Computed values

La₂NiAl₈ [P4/mmm] was studied in MACE-MPA-0 (machine-learned potential), where its enthalpy of formation equals -0.4 eV/atom.
Hf₂ZrCN₂ [Pm] was studied in PET-MAD-S 1.6 (machine-learned potential), where its enthalpy of formation equals -1.7 eV/atom.
Within PBE, ordered CdSe₀.₈Te₀.₂ [I4̄m2] is found to have an enthalpy of formation of -0.6 eV/atom.
ScLaBiAlO₆ [R3] was studied in r2SCAN (remark: doubtful: it includes the strain energy of another functional's geometry), where its enthalpy of formation equals -3.1 eV/atom.
AlH₂F [P4/mmm] was studied in PET-MAD-S 1.6 (machine-learned potential), where its enthalpy of formation equals -1.2 eV/atom.
ordered Mg₀.₅Hg₀.₅S [R3m] was studied in LDA, where its enthalpy of formation equals -0.9 eV/atom.
Within revPBE, Cd5SSe2Te2 [Imm2] is found to have an enthalpy of formation of -0.4 eV/atom.
alpha-quartz SiO₂ [P3₂21] was studied in vdW-DF-C09, where its enthalpy of formation equals -2.8 eV/atom. As measured, it has a formation enthalpy of -910.9 kJ/mol, or -3.147 eV/atom (298 K, Kubaschewski thermochemical tables).
FeNiSbBr [P3m1] was studied in PBEsol, where its enthalpy of formation equals 0.1 eV/atom.
Ta₂HfNbCo₆Ga₂ [P3m1] was studied in r2SCAN (remark: doubtful: it includes the strain energy of another functional's geometry), where its enthalpy of formation equals -0.2 eV/atom.
Within LDA, HfSiO4 [P321] (remark: doubtful: it includes the strain energy of another functional's geometry) is found to have an enthalpy of formation of -3.3 eV/atom. In the lab, HfSiO4 (hafnon (zircon structure), I41/amd) shows a formation enthalpy of -2050.6 kJ/mol (298 K, drop solution calorimetry).
Within r2SCAN, CoZnO₂ [R3̄m] (initial structure: R3̄m) (remark: not the ground state; doubtful: it includes the strain energy of another functional's geometry) is found to have an enthalpy of formation of -1.3 eV/atom.